EAM (force field) predicts that TaW4 (space group R-3m) (+2% biaxial strain in the (11-20) plane) has a strain-induced change in total energy of 18.94 meV per atom and an average in-plane stress (tensile positive) of 9.002 GPa.
Measurements on unstrained Na3Sb (P63/mmc) find a volume of 29.48 Å³/atom (diffraction). DFT-r2SCAN predicts that cubic Na3Sb (space group Fm-3m) (+1% uniaxial strain along [001]) has a volume of 25.8 Å³ per atom.
DFT-HSE06 gives Al3 Hf2 Mn2 (space group P6/mmm, #191) (remark: not the ground state) a net magnetization of 0.99 μB/atom.
DFT-r2SCAN gives Mo2GaC MAX phase a resistivity ρ at 300 K of 32.2 μΩ cm.
PET-MAD-S 1.6 (machine-learned potential) gives Cd2 O1 Te1 (space group P3m1, #156) (at a pressure of 1 GPa) a lowest ω_opt(Γ) (< 0 if imaginary) of 33.73 cm⁻¹.
DFT-r2SCAN predicts that As5 Ga1 In6 P2 (space group R3m, #160) has a ρ_calc of 5.274 g/cm^3, an average nearest-neighbor distance ⟨d_NN⟩ of 2.562 Å, a unit cell dimension a of 4.234 Å, a unit-cell edge length c of 72.71 Å and a ⟨d⟩ from the In site to its 4 NNs of 2.609 Å.
DFT-PBEsol predicts that Al3 Au1 Cu1 Ni1 Y3 (space group P-6, #174) has a volume of 18.9 Å³ per atom.
DFT-PBEsol predicts that MgZnS2 (space group I-42d) (at 4 GPa) has a volume of 19.8 Å³ per atom.